Lu [P63/mmc] | r2SCANh | total magnetic moment per atom: 0.66 Bohr magnetons per atom
γ-InSe, structure relaxed with r2SCAN+rVV10 | RPA | heat of formation: -0.62 eV atom⁻¹; vs expt.: formation enthalpy = -118 kJ/mol, or -0.6115 eV/atom (rhombohedral, 298 K)
cubic BAs [F-43m] | r²SCAN | bulk modulus K: 141 GPa; vs expt.: bulk modulus = 148 GPa (cubic)
Heusler Ru$_2$TiSn | HSE06, corrected for spin-orbit coupling | calculated minimum direct band gap: 0.70 eV
xenotime HoPO$_4$ | AM05, Reuss's bound, as under hydrostatic pressure | bulk modulus K: 142 GPa; vs expt.: bulk modulus = 152 GPa (zircon, single crystal, 300 K, high-pressure single-crystal XRD)
cubic ZrN | r2SCAN+D3 | a-axis lattice constant: 4.570 Å; vs expt.: a = 4.578 Å
Cs$_2$Cd$_3$Te$_4$ [Ibam] | HSE06+D3 | calculated minimum direct band gap: 2.57 eV; vs expt.: band gap = 2.45 eV (direct)
ThSi2-type USi$_2$ | r2SCAN+rVV10 | atomization energy per atom: 5.61 eV atom⁻¹
cubic perovskite KNiF$_3$ | RPBE | heat of formation: -2.12 eV atom⁻¹
tetragonal Na$_3$PS$_4$ [P-42$_1$c] | LDA | calculated minimum direct band gap: 1.96 eV; vs expt.: band gap = 4.05 eV (powder, UV-vis diffuse reflectance)
rhombohedral CsGeCl$_3$ | r2SCAN+rVV10 | atomization energy per atom: 3.35 eV atom⁻¹
B2 RhGa [Pm-3m] | r2SCAN-L | a-axis lattice constant: 3.025 Å; vs expt.: a = 3.003 Å (diffraction)
Heusler Co$_2$TiSn [Fm-3m] | PBE | heat of formation: -0.37 eV atom⁻¹; vs expt.: formation enthalpy = -154 kJ/mol, or -0.398 eV/atom (powder, 298 K, high-temperature direct synthesis calorimetry)
Ba$_2$YCu$_4$O$_8$ (Y124) | vdW-DF-cx | total magnetic moment per atom: 0.00 Bohr magnetons per atom
Ba$_4$Ag$_3$Ge$_{20}$ [Pm-3n] | r2SCANh | heat of formation: -0.29 eV atom⁻¹
rock-salt SmTe [Fm-3m], 4f electrons in the valence | PBE | bulk modulus K: 36 GPa; vs expt.: bulk modulus = 40 GPa (298 K)
orthorhombic perovskite LaGaO$_3$ | revPBE+D3 | heat of formation: -2.69 eV atom⁻¹
CoPt$_3$ [Pm-3m] | r2SCAN+D4 | a-axis lattice constant: 3.860 Å; vs expt.: a = 3.831 Å (ordered Cu3Au type)
antifluorite K$_2$S | PBE+D3 | atomic volume: 32.9 Å³/atom; vs expt.: volume = 33.65 Å³/atom (diffraction)
M'-YTaO4 [P2/c] | r2SCANh | calculated minimum direct band gap: 5.90 eV; vs expt.: YTaO4 (C2/c): band gap = 5.0 eV (transmittance)
K3B6O10Cl [R3m] | HSEsol | heat of formation: -2.54 eV atom⁻¹
Bi4Ge3O12 [I-43d] | r²SCAN | atomic volume: 15.4 Å³/atom; vs expt.: volume = 15.22 Å³/atom (diffraction)
benitoite (BaTiSi$_3$O$_9$) | rev-vdW-DF2 | bulk modulus K: 114 GPa; vs expt.: bulk modulus = 117.9 GPa (benitoite, low-pressure hexagonal, single crystal, single-crystal X-ray diffraction compression)
MAX-phase Ti$_2$GeC | optB86b-vdW | atomic volume: 13.2 Å³/atom
rock-salt YSb [Fm-3m] | r²SCAN | atomic volume: 29.9 Å³/atom; vs expt.: volume = 29.28 Å³/atom (diffraction)
wurtzite MgTe, structure relaxed with r2SCAN+rVV10 | RPA | heat of formation: -1.10 eV atom⁻¹; vs expt.: formation enthalpy = -1.085 eV/atom (wurtzite, 298 K)
MAX-phase V$_2$GeC | HSEsol (remark: the same as without the splitting, since it is a metal in HSEsol) | highest Γ-point phonon frequency including LO-TO splitting: 691 cm-1
Ba6BiB3S12 [P21/c] | r²SCAN | heat of formation: -1.65 eV atom⁻¹
BaDy2CuO5 [Pnma] | revPBE+D3 | ε$_s$: 20.6; vs expt.: static permittivity = 14.9 (ceramic, at 10.56 GHz)
monoclinic NaSbS$_2$ | HSE06, corrected for spin-orbit coupling | calculated bandgap: 1.60 eV; vs expt.: optical gap = 1.73 eV (at room temperature, by diffuse reflectance, on a powder)
orthoferrite SmFeO$_3$ [Pnma] | r2SCAN0 (remark: 4f levels left out) | calculated bandgap: 5.10 eV; vs expt.: optical gap = 2.06 eV
Mn$_5$Si$_3$O$_{12}$ [Ia-3d] | vdW-DF-cx | total magnetic moment per atom: 0.15 Bohr magnetons per atom